[r2SCAN] CsPd2Rh2O8 (C2/m): enthalpy of formation = -0.9 eV atom⁻¹
[r2SCAN] BeSiAsP (Cc): enthalpy of formation = -0.4 eV atom⁻¹
[r2SCAN] Si3(BO3)4 (I-43d): enthalpy of formation = -2.7 eV atom⁻¹
[PBEsol] LaTa2Ru3 (P4/mmm): enthalpy of formation = -0.3 eV atom⁻¹
[HSE06] beta-Li3TaO4 (C2/c): enthalpy of formation = -2.6 eV atom⁻¹
[r2SCAN] Mn3Ga2Al (Cmmm): enthalpy of formation = -0.3 eV atom⁻¹
[r2SCAN] Ni5Cu10BN (P3m1): enthalpy of formation = -0.1 eV atom⁻¹
[r2SCAN+rVV10] SrAgCuGeS4 (I-4): enthalpy of formation = -0.9 eV atom⁻¹
[r2SCAN+rVV10] BaNiO2 (Cmcm): enthalpy of formation = -2.0 eV atom⁻¹
[r2SCAN] MnInCrS4 (Imma): enthalpy of formation = -1.0 eV atom⁻¹
[r2SCAN] Pt2CoGa (P2/m): enthalpy of formation = -0.4 eV atom⁻¹
[r2SCAN] Nb2Si (Fddd): enthalpy of formation = -0.6 eV atom⁻¹
[r2SCAN+rVV10] ZnGa2SiAs4 (P-42m): enthalpy of formation = -0.3 eV atom⁻¹
[HSE06] BaHf3V8O24 (P-1): enthalpy of formation = -2.8 eV atom⁻¹
[r2SCAN] Ta3Os (P4/nmm): enthalpy of formation = -0.3 eV atom⁻¹
[r2SCAN] Hf2W3C5 (P63/mmc): enthalpy of formation = -0.5 eV atom⁻¹
[r2SCAN] Ca2PN3 (Cmc21): enthalpy of formation = -1.2 eV atom⁻¹
[r2SCAN] Ti12Rh8Au5 (I4/mmm): enthalpy of formation = -0.7 eV atom⁻¹
[r2SCANh] Y8In7SbO24 (P-1): enthalpy of formation = -2.8 eV atom⁻¹
[r2SCAN+rVV10] Li2Ag8Pb5Mg5S20 (I-4): enthalpy of formation = -0.7 eV atom⁻¹
[r2SCAN] Gd2Ni2O7 (Fd-3m): enthalpy of formation = -2.2 eV atom⁻¹
[r2SCAN] orthorhombic perovskite BaTiO3: enthalpy of formation = -3.4 eV atom⁻¹ [lab value: BaTiO3 (P4mm): formation enthalpy -1660 kJ/mol, or -3.441 eV/atom (298 K, Barin's thermochemical tables)]
[r2SCAN] Mg4Sn5O14 (P-1): enthalpy of formation = -2.2 eV atom⁻¹
[HSE06] W9TeO30 (P21/m), ISPIN = 1: enthalpy of formation = -2.0 eV atom⁻¹